{"formula": "Tl2Ra2Ca3Cu4O12", "sg": "I4/mmm", "xc": "r2SCAN+U", "theoretical smallest valence-to-conduction band separation at the same k-point [eV]": 0.43, "theoretical fundamental gap including spin–orbit effects [eV]": 0.10}
{"formula": "Cs5Au2Br", "sg": "Cmcm", "xc": "DFT-r2SCAN", "electron occupation of the 5p subshell per cesium atom": 6.0, "cesium 5p band centre (filled states only, Fermi level at zero) [eV]": -10.88, "electron occupation of the 5d subshell per gold atom": 10, "gold 5d band centre (filled states only, Fermi level at zero) [eV]": -4.20, "electron occupation of the 4p subshell per bromine atom": 5.8, "bromine 4p band centre (filled states only, Fermi level at zero) [eV]": -4.74}
{"formula": "NbMoPt14", "sg": "P4/mmm", "xc": "DFT-r2SCAN", "average volume per atom [Å³ per atom]": 15.4}
{"formula": "K3NaU2Te6", "sg": "C2/m", "xc": "r2SCAN+rVV10", "volume magnetization μ_0M [T]": 0.11, "P(E_F) [%]": 100}
{"formula": "Y5Pt6", "sg": "Cmmm", "xc": "DFT-r2SCAN", "colour parameter L*": 75, "a* value": -4, "b*": -2, "chroma C*": 4}
{"formula": "CuGa2(SeO3)4", "sg": "P21/c", "xc": "r2SCAN+rVV10", "electron m* (∥ b) [mₑ]": 25}
{"formula": "BaSrPuO6", "sg": "P312", "xc": "DFT-r2SCAN", "E_above_hull [meV/atom]": 162, "crystal binding energy relative to isolated atoms [eV atom⁻¹]": 5.24, "ρ [g/cm3]": 5.67, "formation energy per atom including spin-orbit coupling [eV atom⁻¹]": -2.648}
{"formula": "Hf2N2S", "sg": "P-3m1", "xc": "GW (G0W0 from r2SCAN)", "theoretical electronic band gap [eV]": 1.90}
{"formula": "Ni5Ga2Ge", "sg": "I4/mmm", "xc": "DFT-r2SCAN", "closest Ni–Ga contact distance [Å]": 2.46, "closest Ni–Ge contact distance [Å]": 2.51, "smallest nickel–nickel separation d_min [Å]": 2.51}
{"formula": "zinc orthovanadate", "sg": "Cmce", "xc": "DFT-HSE06", "theoretical smallest valence-to-conduction band separation at the same k-point [eV]": 4.40, "theoretical fundamental gap including spin–orbit effects [eV]": 4.33, "expt.": "band gap 2.96 eV (powder, UV-vis absorption edge with integrating sphere)"}
{"formula": "MoNiRu", "sg": "P21/m", "xc": "DFT-r2SCAN", "bulk modulus K [GPa]": 279}
{"formula": "Ag3FeV2O8", "sg": "C2/c", "xc": "r2SCAN+U shifted to the HSE06 gap", "RI at 589 nm (almost normal to the bc plane)": 2.39, "principal refractive index at 589 nm approximately along b*": 2.41, "principal index of refraction at λ = 589 nm with vibration direction 4° from c": 2.48}
{"formula": "CaMn2SbO4", "sg": "C2/c", "xc": "r2SCAN+U", "closest Mn–O contact distance [Å]": 2.08, "closest Sb–O contact distance [Å]": 2.29, "closest Ca–O contact distance [Å]": 2.35}
{"formula": "TbNiNpO6", "sg": "P-31c", "xc": "r2SCAN+U", "hole effective mass in the ab plane [mₑ]": 9.7}
{"formula": "YZr3N4", "sg": "Pm-3m", "xc": "DFT-r2SCAN", "ΔH_f [eV atom⁻¹]": -1.91}
{"formula": "UCrGa2", "sg": "P21/m", "xc": "DFT-r2SCAN", "worst-axis resistivity scaling figure of merit ρ_0 × λ [×10⁻¹⁶ Ω m²]": 128}
{"formula": "SrC4O4·3H2O", "sg": "P-1", "xc": "r2SCAN+rVV10", "elastic stiffness C44 [GPa]": 17.0, "elastic stiffness C55 [GPa]": 17.8, "elastic stiffness C66 [GPa]": 10.7, "elastic stiffness C14 [GPa]": 1.5, "elastic stiffness C15 [GPa]": -2.8, "elastic stiffness C16 [GPa]": -4.1}
{"formula": "Hf2TiNi2Pd2As4", "sg": "Pm", "xc": "DFT-r2SCAN", "ΔH_f [eV atom⁻¹]": -0.81}
{"formula": "Sr2MnV2O8(OH)", "sg": "P21", "xc": "r2SCAN+U", "theoretical smallest valence-to-conduction band separation at the same k-point [eV]": 1.08}
{"formula": "Ba2AgGa3Al4", "sg": "P-4m2", "xc": "DFT-r2SCAN", "barium 5d density of states at the Fermi energy per eV per barium atom": 0.41, "silver 4d density of states at the Fermi energy per eV per silver atom": 0.075, "gallium 4s density of states at the Fermi energy per eV per gallium atom": 0.017, "gallium 4p density of states at the Fermi energy per eV per gallium atom": 0.27, "aluminum 3p density of states at the Fermi energy per eV per aluminum atom": 0.32}
{"formula": "Co(CH4N2S)2(SCN)2", "sg": "P-1", "xc": "r2SCAN+rVV10", "elastic stiffness C11 [GPa]": 34.1, "elastic stiffness C12 [GPa]": 15.7, "elastic stiffness C13 [GPa]": 15.3, "elastic stiffness C22 [GPa]": 32.4, "elastic stiffness C23 [GPa]": 20.2, "elastic stiffness C33 [GPa]": 56.6}
{"formula": "VRh3Pt2", "sg": "Cmmm", "xc": "DFT-r2SCAN", "colour parameter L*": 89, "a* value": 1, "b*": 1, "chroma C*": 2}
{"formula": "Mn2Ru3Al", "sg": "Cmmm", "xc": "DFT-r2SCAN", "largest on-site spin moment (sphere-integrated) [μB]": 3.34}
{"formula": "C12H14N4", "sg": "P-1", "xc": "r2SCAN+rVV10", "m*_DOS (electrons) [mₑ]": 2.1, "conduction-band effective DOS at 300 K [cm⁻³]": 7.8e+19, "energy separation to the next conduction band [eV]": 1.30, "hole effective mass m_p* [mₑ]": 3.2, "m_h* (DOS) [mₑ]": 4.6, "effective density of states at the valence band edge at 300 K [cm⁻³]": 2.5e+20}
{"formula": "Rb2LiRhCl6", "sg": "P-3m1", "xc": "r2SCAN+rVV10", "mean atoms-in-molecules (AIM) charge on Rb [e]": 0.88, "mean atoms-in-molecules (AIM) charge on Li [e]": 0.90, "mean atoms-in-molecules (AIM) charge on Rh [e]": 0.99, "mean atoms-in-molecules (AIM) charge on Cl [e]": -0.61}
{"formula": "Sc4Sn", "sg": "Imma", "xc": "DFT-r2SCAN", "smallest scandium–scandium separation d_min [Å]": 2.93, "closest Sc–Sn contact distance [Å]": 3.09}
{"formula": "MoMnCo", "sg": "Imma", "xc": "DFT-r2SCAN", "average atomic basin volume of molybdenum from Bader analysis [Å³]": 15.0, "average atomic basin volume of manganese from Bader analysis [Å³]": 10.8, "average atomic basin volume of cobalt from Bader analysis [Å³]": 11.9}
{"formula": "bismuth octaborate", "sg": "P-1", "xc": "DFT-r2SCAN", "elastic stiffness C24 [GPa]": 2.4, "elastic stiffness C25 [GPa]": 2.8, "elastic stiffness C26 [GPa]": 38.4, "elastic stiffness C34 [GPa]": 6.9, "elastic stiffness C35 [GPa]": -15.2, "elastic stiffness C36 [GPa]": 0.4}
{"formula": "Tl8TeI3Cl3", "sg": "R-3m", "xc": "r2SCAN+rVV10", "ΔH_f [eV atom⁻¹]": -0.79}
{"formula": "ordered TiGe0.75Si0.25", "sg": "P21/m", "xc": "DFT-r2SCAN", "colour parameter L*": 75, "a* value": 0.00, "b*": 7, "chroma C*": 7}
{"formula": "Pd2PtAg6", "sg": "C2/m", "xc": "DFT-r2SCAN", "electron occupation of the 4d subshell per palladium atom": 9.5, "palladium 4d band centre (filled states only, Fermi level at zero) [eV]": -2.05, "electron occupation of the 5d subshell per platinum atom": 9.4, "platinum 5d band centre (filled states only, Fermi level at zero) [eV]": -2.19, "electron occupation of the 4d subshell per silver atom": 9.9, "silver 4d band centre (filled states only, Fermi level at zero) [eV]": -4.49}
{"formula": "NiCu3", "sg": "C2/m", "xc": "DFT-r2SCAN", "elastic stiffness C11 [GPa]": 311, "elastic stiffness C12 [GPa]": 108, "elastic stiffness C13 [GPa]": 122, "elastic stiffness C22 [GPa]": 279, "elastic stiffness C23 [GPa]": 153, "elastic stiffness C33 [GPa]": 266}